Simulation summary

Compound & Space group & Case & Method & Remark & top zone-centre optical mode [cm-1] & observed \\
\hline
ordered Sn$_{0.125}$Si$_{0.375}$Ge$_{0.5}$ & P$\bar{4}$3m, no. 215 & +1% isotropic strain within the (001) plane & MACE-MPA-0 (machine-learned potential) & without LO-TO splitting & 295 & - \\
W3Re & P2/m & - & EAM (force field) & without LO-TO splitting & 235 & - \\
Cd2SSe & P3m1 & - & PET-OMAD-S (machine-learned potential) & without LO-TO splitting & 260 & - \\
alpha-Hf & - & - & RPBE & without LO-TO splitting & 99 & - \\
Pb$_3$S$_2$Te & P$\bar{3}$m1, no. 164 & - & PBE & without LO-TO splitting & 212 & - \\
Sc$_2$FeAlO$_6$ & C2/m, no. 12 & - & PET-OMat-S (machine-learned potential) & without LO-TO splitting & 836 & - \\
BiTeBr & P63mc & - & PET-MAD-S 1.6+D3(BJ) (machine-learned potential) & without LO-TO splitting & 164 & BiTeBr (ambient-pressure layered phase, BiTeI type, P3m1): highest zone-centre phonon = 152 cm⁻¹ (single crystal, 300 K, Raman spectroscopy) \\
ZnO & P42/mnm & - & PBEsol & without LO-TO splitting & 572 & ZnO (P63mc): highest zone-centre phonon = 552 cm⁻¹ (the silent B1 mode, at 10 K, by inelastic neutron scattering, on a single crystal) \\
Hg4STe3 & P-4m2 & - & PET-MAD-S 1.6 (machine-learned potential) & without LO-TO splitting & 203 & - \\
2H-CuScO$_2$ & - & - & PBEsol & without LO-TO splitting & 740 & - \\
Ta2WGe3 & Cmcm & - & PET-OMat-S (machine-learned potential) & without LO-TO splitting & 273 & - \\
InAlN2 & P3m1 & - & r2SCAN & without LO-TO splitting & 724 & - \\